{"formula": "SbClF2", "sg": "Cm", "xc": "HSE06+D3", "atomic volume [Å3/atom]": 22.0}
{"formula": "La4Pt2Au intermetallic", "sg": "C2/c", "xc": "r2SCAN", "atomic volume [Å3/atom]": 28.7}
{"formula": "BeZn2P2", "sg": "I-42d", "xc": "HSE06", "atomic volume [Å3/atom]": 16.8}
{"formula": "RbLiWO4 (rubidium lithium tungsten oxide)", "sg": "Pc", "xc": "r2SCAN", "atomic volume [Å3/atom]": 19.0}
{"formula": "spinel Sn2SiN4", "xc": "HSE06", "atomic volume [Å3/atom]": 11.2}
{"formula": "Ca3SbH(BH4)2", "sg": "P2_1", "case": "no spin", "xc": "r2SCAN", "atomic volume [Å3/atom]": 13.0}
{"formula": "Zr2Se2S", "sg": "C2/m", "xc": "r2SCAN", "atomic volume [Å3/atom]": 22.2}
{"formula": "ZrCrB4", "sg": "Cmmm", "xc": "PBE", "atomic volume [Å3/atom]": 9.0}
{"formula": "KCu2S2 (potassium copper sulfide)", "sg": "Pnnm", "xc": "r2SCAN", "atomic volume [Å3/atom]": 24.0}
{"formula": "Sc8O11", "sg": "P-1", "xc": "r2SCAN", "atomic volume [Å3/atom]": 12.5}
{"formula": "SnIr2Se3", "sg": "P21", "xc": "r2SCAN", "atomic volume [Å3/atom]": 19.2}
{"formula": "Ca3Rh2Ge3 (calcium rhodium germanide)", "sg": "Cmcm", "xc": "PBEsol", "atomic volume [Å3/atom]": 20.2}
{"formula": "ThIrSb (thorium iridium antimonide)", "sg": "P6_3mc", "xc": "r2SCAN", "atomic volume [Å3/atom]": 24.1}
{"formula": "KCuSe", "sg": "P63/mmc", "xc": "r²SCAN+rVV10", "atomic volume [Å3/atom]": 23.5, "expt.": "volume = 24.06 Å³/atom (diffraction)"}
{"formula": "TlS", "sg": "R-3m", "xc": "r²SCAN+rVV10", "atomic volume [Å3/atom]": 24.7, "expt.": "TlS (I4/mcm): volume = 25.76 Å³/atom (diffraction)"}
{"formula": "LaCuOTe", "sg": "P4/nmm", "xc": "r2SCAN", "atomic volume [Å3/atom]": 20.5}
{"formula": "NaMo6Se6S2", "sg": "R-3", "xc": "r2SCAN", "atomic volume [Å3/atom]": 20.9}
{"formula": "Na2Sb4O7", "sg": "C2/c", "xc": "r2SCAN", "atomic volume [Å3/atom]": 18.3, "expt.": "volume = 17.61 Å³/atom (diffraction)"}
{"formula": "Cu6AlSn", "sg": "Pmm2", "xc": "r2SCAN", "atomic volume [Å3/atom]": 13.1}
{"formula": "4H-SnSe2", "sg": "P63mc", "xc": "HSE06+D3", "atomic volume [Å3/atom]": 24.6, "expt.": "SnSe2 (P-3m1): volume = 25.73 Å³/atom (diffraction)"}
{"formula": "CuSe (copper selenide)", "sg": "P6_3mc", "xc": "r2SCAN", "atomic volume [Å3/atom]": 20.1, "expt.": "CuSe (P63/mmc): volume = 19.31 Å³/atom (diffraction)"}
{"formula": "TaHS", "sg": "P-3m1", "xc": "r2SCAN", "atomic volume [Å3/atom]": 13.8}
{"formula": "BiSbTeS2", "sg": "R-3m", "xc": "r²SCAN+rVV10", "atomic volume [Å3/atom]": 28.0}
{"formula": "ordered Hf0.25Ti0.75N", "sg": "Pm-3m", "xc": "r2SCAN", "atomic volume [Å3/atom]": 10.1}
{"formula": "Hf2TiC2Cl2", "sg": "R-3m", "xc": "r²SCAN+rVV10", "atomic volume [Å3/atom]": 15.4}
{"formula": "YHgPb intermetallic", "sg": "P-62m", "xc": "r2SCAN", "atomic volume [Å3/atom]": 26.9}
{"formula": "Bi2Se3 (bismuth selenide)", "sg": "C2/m", "xc": "r²SCAN+rVV10", "atomic volume [Å3/atom]": 30.9, "expt.": "Bi2Se3 (R-3m): volume = 28.38 Å³/atom (diffraction)"}
{"formula": "Ca3Rh2H9", "sg": "P-3m1", "xc": "PBEsol", "atomic volume [Å3/atom]": 9.9}
{"formula": "ScWC2 (scandium tungsten carbide)", "sg": "R-3m", "xc": "r2SCAN", "atomic volume [Å3/atom]": 11.1}
{"formula": "LiSnCl3", "sg": "R3c", "xc": "r²SCAN+rVV10", "atomic volume [Å3/atom]": 24.3}
{"formula": "Tl4AuTe2I", "sg": "I4/mcm", "xc": "r2SCAN", "atomic volume [Å3/atom]": 33.8}
{"formula": "NbTeSe", "sg": "P3m1", "xc": "r2SCAN", "atomic volume [Å3/atom]": 25.8}